KMn4AsTe3 in Cmcm / r2SCAN+rVV10 / ΔE_f: -0.6 eV per atom
monoclinic Sr(BrO3)2·H2O in C2/c / r2SCAN+rVV10 / net magnetization: 0.0 μB per atom
orthorhombic Na3PtH5 in Imm2 / HSE / calculated energy gap: 1.5 eV
monoclinic CsPd2AuS4 in C2/m / r2SCAN+rVV10 / average volume per atom: 27 Å³ per atom
TlYSe2 in R-3m / r²SCAN / r2SCAN high-frequency relative permittivity: 7.22
orthorhombic Hf3Fe2H8 in Cmmm / r²SCAN / average volume per atom: 8 Å³ per atom
LaPt2 in Cmmm / GGA-PBE / calculated energy gap: 0.0 eV [experiment: LaPt2 (Fd-3m): band gap 0 eV (a metal, no gap)]
MoPO4 in Cmcm / r²SCAN / average volume per atom: 12 Å³ per atom
orthorhombic silicon diselenide in Ibam / diffusion Monte Carlo on cohesion (with LDA's fixed nodes) / DMC atomization energy per atom: 3.77 eV per atom [experiment: SiSe2 (phase not stated): cohesive energy 3.61 eV per atom (heats of formation)]
monoclinic Sr2CuTaO6 in C2/m / r²SCAN / calculated energy gap: 1.2 eV
tetragonal LiIn2AsSe2 in I-4m2 / HSE / calculated smallest valence-to-conduction band separation at the same k-point: 1.46 eV
tetragonal manganese germanium nitride (MnGeN2) in I-42d, transition: Néel / PBE+U linear response / Curie-Weiss temperature from linear response: -805 K / width of the magnon spectrum calculated by linear response: 75 meV / magnon velocity v_m calculated by the linear-response method: 25.1 km s⁻¹
trigonal TlCoMn2O6 in P-31m / r²SCAN / net magnetization: 0.0 μB per atom
Ruddlesden–Popper Sr3Zr2O7 in Cmc21 / r²SCAN / ρ_calc: 5.21 g/cm³ / cohesive energy: 6.54 eV per atom
cubic VIrBe2 in F-43m / r²SCAN / ΔE_f: -0.4 eV per atom
TlSe-type thallium indium disulfide / HSE / average volume per atom: 26 Å³ per atom [experiment: TlInS2 (P63/mmc): volume 23.43 Å³/atom (diffraction)]
BaSmFe2O5 in P4/mmm / r2SCAN+U / ρ_calc: 6.75 g/cm³ / formation energy with respect to competing phases: 24 meV atom⁻¹
Rb2CoPdF6 in P4/mmm / r2SCAN+U / maximum local magnetic moment: 2.60 μ_B / spontaneous magnetization: 0.00 T / energy by which FM order is favored over the best competing order: -203 meV per magnetic atom
orthorhombic YWN3 in Ama2 / r2SCAN, on the structure from r2SCAN / high-frequency dielectric constant calculated with r2SCAN: 8.96
cubic Cs2RuPbH6 in Fm-3m / HSE / calculated energy gap: 1.5 eV
tetragonal Zr5Si3 in I4/mcm / r²SCAN / net magnetization: 0.0 μB per atom
orthorhombic SrBiO2Cl in Cmcm / r2SCAN+U / net magnetization: 0.0 μB per atom
monoclinic CaVMoO6 in Cm / r²SCAN / ρ_calc: 4.07 g/cm³ / formation energy with respect to competing phases: 90 meV atom⁻¹ / cohesive energy: 5.89 eV per atom
K2MnO2 in Ibam / r²SCAN / net magnetization: 0.0 μB per atom
tetragonal Rb2PtF4 in I4/mmm / GGA-PBE / ΔE_f: -2.1 eV per atom
monoclinic LaAuO3 in C2/c / HSE / calculated energy gap: 3.2 eV
P21/c clinopyroxene LiScSi2O6 / r²SCAN / net magnetization: 0.0 μB per atom
TbN in Fm-3m / r²SCAN / ρ_calc: 9.59 g/cm³ / formation energy with respect to competing phases: -324 meV atom⁻¹ [experiment: density 9.57 g/cm³ (cubic, theoretical density)]
MnS in P4/nmm / r2SCAN+rVV10 / ΔE_f: -1.0 eV per atom [experiment: MnS (Fm-3m): formation enthalpy -205.2 kJ/mol]
tetragonal CsLa2Br5 in I4/mcm / HSE06+D3 / calculated smallest valence-to-conduction band separation at the same k-point: 0.78 eV / ρ_calc: 5.34 g/cm³ / formation energy with respect to competing phases: 45 meV atom⁻¹
monoclinic Si2BON3 in P21/m / r²SCAN / average volume per atom: 10 Å³ per atom
SrCuF4 in I4/mcm / GGA-PBEsol / ΔE_f: -2.7 eV per atom